First-principles data

crystal; symmetry; case; observed; theory; remark; volume per atom [A^3/atom]
ferruccite (NaBF4); Cmcm; -; volume = 12.11 Å³/atom (diffraction); r2SCAN meta-GGA; -; 11.6
Ti3NbN4; R-3m, no. 166; -; -; PET-OMat-S (machine-learned potential); -; 10.0
ErRePt4; F-43m, no. 216; -; -; DFT (PBEsol); -; 16.8
iron palladium (FePd); Pm-3m, no. 221; at 1.5 GPa; -; r2SCAN meta-GGA; not the ground state; 13.9
Ru2CoNiSi8; C2/m; -; -; r2SCAN meta-GGA; -; 13.7
cubic perovskite cesium manganese fluoride; -; -; -; PET-OMat-S (machine-learned potential); not the ground state; 17.0
ordered W0.5Mo0.5N; P3m1, no. 156; +1.5% biaxial strain in the (10-10) plane; -; PET-OMAD-S (machine-learned potential); -; 11.6
InGa2PAs2; I-4m2, no. 119; -; -; DFT (PBEsol); -; 23.5
Ru3IrO8; Cmmm; -1% biaxial strain in the (010) plane; -; DFT (PBE); -; 10.6
Rh; Fm-3m; at 10 GPa; Rh (Fm-3m) at ambient pressure: volume = 13.75 Å³/atom (diffraction); MEAM (force field); -; 13.3
SiGe11; P3m1, no. 156; -; -; PET-MAD-S 1.6 (machine-learned potential); -; 22.7
TaNb4C5; C2/m; +1.5% uniaxial strain along [010]; -; PET-OMAD-S (machine-learned potential); -; 11.1
RhIrO4; Cmmm; -; -; PET-OMAD-S (machine-learned potential); -; 10.4
Ba2ZrSnO6; P4/mmm, no. 123; -; -; DFT (PBEsol); -; 14.4
Mn2PI; P3m1, no. 156; -; -; rev-vdW-DF2; not the ground state; 25.8
ordered Ge0.5Si0.5O2; C2, no. 5; -4.5% uniaxial strain along [001]; -; DFT (PBE); -; 15.4
Zn3SSe2; P-3m1, no. 164; at 3 GPa; -; DFT (PBEsol); -; 16.9
B2 NiAl; Pm-3m; at 3 GPa; NiAl (Pm-3m) at ambient pressure: volume = 11.96 Å³/atom (diffraction); MACE-MPA-0 (machine-learned potential); -; 11.8
ScNbO4; P-4m2; -; -; MACE-MPA-0 (machine-learned potential); -; 10.9
V3Fe2Si; Fd-3m, no. 227; -; -; DFT (PBE); -; 12.3
Y3Au3Sb4; I-43d, no. 220; +2.4% biaxial strain in the (001) plane; unstrained Y3Au3Sb4 (I-43d): volume = 23.66 Å³/atom (diffraction); r2SCAN meta-GGA; -; 25.0
ordered AlSe0.5S0.5; R3m, no. 160; -; -; DFT-LDA; -; 22.4
PbSnO2Se; I4mm; at 6 GPa; -; MACE-MPA-0 (machine-learned potential); -; 16.6
MoReSSe3; P3m1; -; -; PBE+D3(BJ); -; 18.8
ordered Sn0.4Ge0.6S0.2Se0.8; Cm, no. 8; -0.5% biaxial strain in the (001) plane; -; r2SCAN meta-GGA; -; 24.8
ordered ScSbSe0.5Te2.5; Cm, no. 8; -; -; PBE+D3(BJ); -; 29.3
h-scandium nitride; P63/mmc, no. 194; -; ScN (Fm-3m): volume = 10.94 Å³/atom (diffraction); r2SCAN meta-GGA; -; 13.5
TaP; P-6m2; -; -; DFT-LDA; -; 15.2
MnCoPd3Fe3; P-4m2, no. 115; -; -; SevenNet-l3i5 (machine-learned potential); -; 13.3
TiSSe; P-3m1, no. 164; -; -; PBE+D3(BJ); -; 19.7
ordered InAl0.5Ga0.5S3; R3, no. 146; -; -; MACE-MPA-0 (machine-learned potential); -; 20.3
lithium carbonate (Li2CO3); C2/m, no. 12; -; Li2CO3 (C2/c): volume = 9.74 Å³/atom (diffraction); PET-MAD-S 1.6+D3(BJ) (machine-learned potential); -; 8.6